orthorhombic CrSnS2Cl in Pnma
functional: DFT-PBE
density: 4.06 g/cm³
energy above competing phases: 59 meV/atom
cohesive energy: 3.68 eV/atom

monoclinic Rb3GeSe3 in C2/m
functional: r2SCAN+rVV10
calculated band gap: 2.19 eV

LiH6AsO6 in P21
functional: r2SCAN+rVV10
density: 3.09 g/cm³
cohesive energy: 3.86 eV/atom

orthorhombic Ag2Se (silver(I) selenide) in Cmcm
functional: r2SCAN+D4
volume: 20.7 Å³ per atom
experiment: Ag2Se (P212121): volume 19.86 Å³/atom (290 K, diffraction)

rhombohedral Ca2Ir3Ga in R-3m
functional: DFT (r2SCAN)
volume: 17.8 Å³ per atom

KPt2Se3 in R-3m
functional: hybrid DFT (HSE06)
calculated least direct gap: 1.56 eV

LiFe2F6 in C2
functional: r2SCAN+U
largest atomic moment: 4.07 μB
magnetisation: 0.72 T
lead of parallel spins over the best other order: -18 meV per magnetic atom

YCu3(OH)6Cl3 in P-3m1
functional: DFT (r2SCAN)
net magnetic moment: 0.00 μB per atom

tetragonal CsTlTe2 in I4/mcm
functional: hybrid DFT (HSE06)
net magnetic moment: 0.00 μB per atom

Mn3Rh in C2221
functional: DFT (r2SCAN)
largest atomic moment: 3.71 μB
magnetisation: 0.00 T
size of the spin polarisation at Fermi level: 0.0 %
lead of parallel spins over the best other order: -275 meV per magnetic atom
experiment: Mn3Rh (phase not stated): ordered moment 3.6 μB (for Mn, 77 K, neutron diffraction)

Cs2HfO3 in Cmcm
functional: B3LYP
formation energy: -2.66 eV per atom

trigonal Ba6N3I2Cl in P-3m1
functional: DFT (r2SCAN)
formation energy: -1.37 eV per atom

hexagonal BaLa2O4 in P6_3/mmc
functional: TASK
calculated excess of the least direct gap over the band gap in TASK: 0.07 eV

orthorhombic YTh2Fe in Cmcm
functional: DFT (LDA)
volume: 24.3 Å³ per atom

M-fergusonite lutetium niobate
functional: hybrid DFT (HSE06)
calculated least direct gap: 5.41 eV
density: 7.73 g/cm³
energy above competing phases: -90 meV/atom

cubic CsKFe4O7 in F-43m
functional: r2SCAN+U
density: 4.20 g/cm³
energy above competing phases: 97 meV/atom

BiSI in I41md
functional: DFT (r2SCAN)
volume: 35.5 Å³ per atom
experiment: BiSI (Pnma): volume 29.62 Å³/atom (diffraction)

NaCu4Se3 in R-3m
functional: DFT (r2SCAN)
net magnetic moment: 0.00 μB per atom

rhombohedral Li4Co3Cr2O10 in R-3m
functional: DFT (r2SCAN)
formation energy: -1.93 eV per atom

tetragonal thallium monosulfide in I4/mcm
functional: DD-r2SCANH with spin-orbit coupling
excess of the least direct gap over the band gap by DD-r2SCANH: 0.14 eV

PbFCl-type bismuthyl bromide
functional: DFT-PBE
calculated band gap: 2.36 eV
experiment: band gap 2.64 eV (PbFCl type)

tetragonal SrOsB in P4/nmm
functional: DFT (r2SCAN)
density: 6.62 g/cm³
cohesive energy: 5.62 eV/atom
states at Fermi level: 0.69 per eV per atom

monoclinic (CNCl)3(CCl4) in Pm
functional: r2SCAN+D4
volume: 23.3 Å³ per atom

orthorhombic CuBS2 in C222
functional: DFT (r2SCAN)
formation energy: -0.42 eV per atom